MnP-type NiSi (Pnma), -1.2% uniaxial strain along [001] by PW91 -> volume 12 Å³/atom [experimental value: unstrained NiSi (Pnma): volume 12.09 Å³/atom (diffraction)]
Al3 Ga4 N4 Sb3 (#8) by MACE-MPA-0 (machine-learned potential) (remark: doubtful: it relaxed to a cell whose proportions differ from the given one's by over 8%) -> lowest zone-center optical phonon frequency (negative if imaginary) 40.03 cm-1
Al1 Cu1 (#2), under uniaxial strain of +1% in the [001] direction by DFT (r2SCAN) -> lattice constant a 4.058 Å, lattice parameter b 6.311 Å, c lattice constant 6.396 Å, density 5.470 g/cm^3, mean NN distance 2.454 Å, shortest bond length from Al to its first coordination sphere 2.393 Å [experimental value: unstrained Al1 Cu1 (body-centered orthorhombic): density 5.13 g/cm³]
K3 O8 Ta1 (#121) by DFT (r2SCAN) -> average electron effective mass 1.55 mₑ
Mg1 Se2 Zn1 (#166), under uniaxial strain of -1% in the [0001] direction by DFT-PBE -> volume 20 Å³/atom
CoNi3Si8 (Cmmm), -0.5% biaxial strain in the (001) plane by WC -> average DOS within approximately ±0.4 eV of the Fermi level 0.196 states/eV per atom, E(ε) − E(0) 0.605 meV per atom, ⟨σ∥⟩ (tension positive) -1.595 GPa
thallium lead triiodide (TlPbI3) (#63), +3% shear deformation between [001] and [100] by DFT-PBE -> average high-frequency dielectric constant 6.191, directionally averaged long-wavelength refractive index 2.488
rock-salt scandium monoselenide (#225), under uniaxial strain of +0.8% in the [111] direction by WC -> volume 20 Å³/atom [experimental value: unstrained ScSe (Fm-3m): volume 20.09 Å³/atom (diffraction)]
MgZnO2 (P3m1), +1% biaxial strain in the (0001) plane by HSE06@PBE -> computed min. direct gap 3.573 eV [experimental value: MgZnO2 (alloy, P63mc): band gap 4.5 eV (film)]
HfZrSi2O8 (C222) by DFT-PBEsol -> lattice constant a 5.254 Å, lattice parameter b 9.837 Å, c lattice constant 5.254 Å, density 5.551 g/cm^3, mean NN distance 1.831 Å
Cd1 S1 Se1 Zn1 (#156) by DFT (r2SCAN) -> c33 113.3 GPa, c44 18.11 GPa, Poisson's ratio νH in the Hill approximation 0.343, longitudinal acoustic velocity (polycrystalline average) 4.290 km/s, polycrystalline shear wave velocity 2.099 km/s, Debye temperature ΘD from the average sound velocity 243.5 K
Co1 Cu2 Ti1 (#99), +1% equibiaxial strain in (001) by DFT-PBEsol -> density of states at the Fermi level 0.469 states/eV per atom, mean Fermi speed 3.429 10⁵ m/s, E(ε) − E(0) 2.091 meV per atom, ⟨σ∥⟩ (tension positive) 2.963 GPa
L10 platinum manganese, +3% equibiaxial strain in (001) by rSCAN -> net magnetic moment μ 0.0 Bohr magnetons per atom
Si6 Ta2 Ti1 (#21), under uniaxial strain of -1% in the [010] direction by DFT-PBE -> average DOS within approximately ±0.2 eV of the Fermi level 0.240 states/eV per atom, E(ε) − E(0) 1.605 meV per atom, longitudinal stress in uniaxial tension (+) or compression (−) -3.512 GPa
MoReS4 (P-6m2) by MS2 -> average DOS within approximately ±0.2 eV of the Fermi level 0.560 states/eV per atom
aluminium monoselenide (AlSe), ultrathin sheet, uniaxially strained by +1.5% along a shortest lattice vector, transverse dimensions unchanged by DFT (r2SCAN) -> ionisation energy 5.3 eV
Ga2 O5 Si1 (#62) by DFT-PBE -> volume 12 Å³/atom
H6 K1 Mg1 Y1 (#156) by DFT (r2SCAN) -> hole effective mass (harmonic mean over directions) 0.432 mₑ
S1 Se3 Sn1 Zr1, ultrathin sheet by HSEsol (remark: doubtful: the gap is so narrow that the bands may be crossed or inverted) -> computed bandgap energy 0.1 eV
Ba1 O6 Sr1 Zr2 (#25) by DFT-PBE -> computed bandgap energy 3.3 eV
C1 N1 Ti3 (#148) by DFT-PBE -> volume 12 Å³/atom
C1 Fe4 Mn4 O1 (#47) by SevenNet-l3i5 (machine-learned potential) (remark: doubtful: it relaxed to a cell whose proportions differ from the given one's by over 8%; without LO-TO splitting) -> maximum zone-center phonon frequency (no LO-TO splitting) 2187 cm-1
Ga2 Pd2 Sm1 (#139), under biaxial strain of +2% in the (110) plane, other dimensions fixed by DFT (LDA) -> average DOS within approximately ±0.2 eV of the Fermi level 2.473 states/eV per atom, spin polarisation in the vicinity of the Fermi level 78.06 %, largest atomic spin magnetic moment 5.472 μB, E(ε) − E(0) 9.864 meV per atom, ⟨σ∥⟩ (tension positive) 4.197 GPa
Hf1 Si2 Ti1 (#47) by revPBE -> average DOS within approximately ±0.2 eV of the Fermi level 0.514 states/eV per atom, mean Fermi speed 4.366 10⁵ m/s
AuScF4 (Cmmm) by PBE+D3(BJ) -> average electron effective mass 0.75 mₑ
K2CuAs (Cmcm), -2.25% biaxial strain in the (001) plane by PET-OMAD-S (machine-learned potential) -> volume 26 Å³/atom
Mo1 O6 Te1 (#123) by MACE-MPA-0 (machine-learned potential) -> bulk modulus B0 165 GPa
Mg2 Na4 S3 Se1 (#1) by DFT-PBEsol -> volume 25 Å³/atom
La1 Pt4 Si4 Y1 (#99) by PET-MAD-S 1.6 (machine-learned potential) -> bulk modulus B0 137 GPa
carbon dioxide (CO2) (#154) by DFT-PBEsol -> volume 7 Å³/atom [experimental value: CO2 (Pa-3): volume 14.82 Å³/atom (150 K, diffraction)]
carborundum (SiC) (#156) by DFT-PBE -> density 3.079 g/cm^3, mean NN distance 1.811 Å, lattice constant a 2.742 Å, c lattice constant 9.961 Å, average of the 4 shortest interatomic distances from the C site 1.700 Å [experimental value: SiC (4H, P63mc): density 3.16 g/cm³]
B2 MgLa (Pm-3m), -2% biaxial strain in the (001) plane by DFT-PBE -> density 4.432 g/cm^3, mean NN distance 3.413 Å, shortest bond length from Mg to its first coordination sphere 3.413 Å, maximum first-shell Mg–neighbour separation r_max 3.413 Å, lattice strain perpendicular to the (001) planes 2.433 %